We ran GGA-PBEsol on B3 AlP (uniaxially strained by -4.5% along [110]) and found that its static dielectric constant is 10.4. When unstrained AlP (F-43m) is measured, the static permittivity is 9.8 (300 K).
We ran SevenNet-0 (machine-learned potential) on trigonal AlGaN2 in P3m1 and found that its volume is 11.2 Å³/atom.
We ran WC on orthorhombic AuScSTe in Pmm2 (remark: doubtful: the gap is so narrow that the bands may be crossed or inverted) and found that its calculated smallest direct gap is 0.069 eV.
We ran GGA-PBEsol on tetragonal NbAs in I41md (-2.4% isotropic strain within the (001) plane) (remark: without LO-TO splitting) and found that its highest zone-center phonon frequency is 289 cm-1. Experimentally, unstrained NbAs (body-centred tetragonal, non-centrosymmetric (C4v), I41md) has a highest zone-centre phonon of 275 cm⁻¹ (single crystal, 300 K, Raman spectroscopy).